Sr2NiTeO6 in No. 127 / DFT-r2SCAN (remark: doubtful: it includes the strain energy of another functional's geometry) / heat of formation -2.0 eV per atom
AuCo9In2 in No. 65, at 6 GPa / optB88-vdW / magnetic moment per atom 1.1 μB per atom
HgZnOSe in P3m1 / MACE-MPA-0 (machine-learned potential) / volume 19 Å3/atom
ordered NiGe0.5Si0.5 in No. 4 / DFT-r2SCAN (remark: doubtful: it includes the strain energy of another functional's geometry) / heat of formation -0.2 eV per atom
Ca3In in Fm-3m / DFT-r2SCAN / crystal density 2.993 g/cm³ / mean nearest-neighbour (NN) spacing 3.486 angstrom / unit-cell edge length a 8.050 angstrom / mean distance d_avg of the 8 nearest atoms from the In site 3.486 angstrom [measured: a = 7.86 Å (Fe3Al type (D0_3))]
Mg14AlSb in No. 187, -3.6% biaxial strain in the (10-10) plane / DFT-PBE / DOS within ~0.4 eV of EF 0.375 states/eV per atom / average in-plane stress (tensile positive) -3.030 GPa
LaLuO3 in No. 167 / DFT-r2SCAN (remark: without LO-TO splitting) / maximum zone-center phonon frequency (no LO-TO splitting) 663 1/cm
1T-PtSe2 in P-3m1, -2% biaxial strain in the (0001) plane / PBE+D3(BJ) / lowest zone-center optical phonon frequency (negative if imaginary) 164.0 1/cm
Li2PbO2 in No. 15 / DFT-PBE / electron effective mass m* 0.61 m_0
Ti5Mo2C3N4 in No. 44, -3% biaxial strain in the (100) plane / PET-OMAD-S (machine-learned potential) / elastic strain energy 31.92 meV/atom / average in-plane stress (tensile positive) -18.46 GPa
GeTi3O8 in No. 149, -4.5% uniaxial strain along [0001] / DFT (LDA) / volume 23 Å3/atom
AlNb2Mo3Co7 in No. 160 / DFT-PBEsol / heat of formation -0.1 eV per atom
Nb2O5 in I4/mmm / DFT-PBE (remark: doubtful) / mh* (harmonic average over directions) 1.463 m_0
ordered W0.25Mo0.75Se2 in No. 25, +0.75% biaxial strain in the (010) plane / GFN1-xTB (tight binding) (remark: doubtful: it relaxed to a cell whose proportions differ from the given one's by over 8%) / volume 20 Å3/atom
ordered Ga0.5Al1.5O3 in No. 155, R32 order with 38% unlike pairs / SCAN (remark: doubtful: it includes the strain energy of another functional's geometry) / total-energy difference E − E(ordered R3) 1.310 meV/atom
cubic InP in No. 216, +2.4% shear strain between [110] and [001] / DFT-PBEsol (remark: without LO-TO splitting) / maximum zone-center phonon frequency (no LO-TO splitting) 301 1/cm [measured: InP (F-43m): highest zone-centre phonon 304 cm⁻¹ (at room temperature, by Raman scattering, on a single crystal)]
BAl2As2Sb in No. 8 / DFT-PBE (remark: doubtful: the gap is so narrow that the bands may be crossed or inverted) / calculated electronic band gap 0.1 eV
rock salt ZnO in No. 225 / GW (G0W0@PBE) / calculated electronic band gap 2.0 eV [measured: ZnO (P63mc): band gap 3.44 eV (0 K)]
PbSi7C8 in No. 156, -1% uniaxial strain along [0001] / GFN1-xTB (tight binding) / calculated Eg^dir 2.355 eV
In2AlGaO6 in No. 146, -1% biaxial strain in the (0001) plane / DFT-PBE (remark: doubtful) / mh* (harmonic average over directions) 1.624 m_0
ordered Si0.5Sn0.5 in No. 156 / DFT-PBEsol (remark: without LO-TO splitting) / maximum zone-center phonon frequency (no LO-TO splitting) 443 1/cm
AlGa3AsP3 in R3m / DFT-PBE / volume 22 Å3/atom
ordered Na0.25Rb0.75H in No. 47, +1% uniaxial strain along [010] / DFT-PBE / unit-cell edge length a 4.008 angstrom / lattice parameter b 5.896 angstrom / lattice constant c 8.218 angstrom / crystal density 2.423 g/cm³ / mean nearest-neighbour (NN) spacing 2.787 angstrom / shortest bond length from Rb to its first coordination sphere 2.802 angstrom
Nb2VRe in P2/m / PET-OMat-S (machine-learned potential) / volume 16 Å3/atom
B1 YSe, +2.4% biaxial strain in the (001) plane / r2SCAN+SOC / volume 25 Å3/atom [measured: unstrained YSe (Fm-3m): volume 23.76 Å³/atom (diffraction)]
ordered Sn0.5Ge0.5 in No. 186 / DFT-PBEsol / volume 28 Å3/atom
PdIn2 in R3m / SevenNet-0 (machine-learned potential) (remark: without LO-TO splitting) / maximum zone-center phonon frequency (no LO-TO splitting) 163 1/cm
ordered Cd0.5Hg0.5Se in No. 115, +0.5% biaxial strain in the (001) plane / Stillinger-Weber (force field) / volume 28 Å3/atom
fluorite-type CoSi2 in No. 225, +1.6% biaxial strain in the (001) plane / DFT-PBEsol / lowest zone-center optical phonon frequency (negative if imaginary) 319.4 1/cm
Mn3Ni3Sn2 in No. 6, +1.2% uniaxial strain along [100] / DFT-PBE / magnetic moment per atom 0.6 μB per atom [measured: unstrained Ni1.5Mn1.5Sn (alloy, Fm-3m): saturation moment per atom 1 μB (3 K, SQUID M(H) extrapolated from 7 T to zero field)]
ScIn3C3 in No. 194 / DFT-HSE06 / calculated Eg^dir 1.000 eV
spinel Sn3N4, at 12 GPa / DFT (LDA) (remark: doubtful) / mh* (harmonic average over directions) 0.806 m_0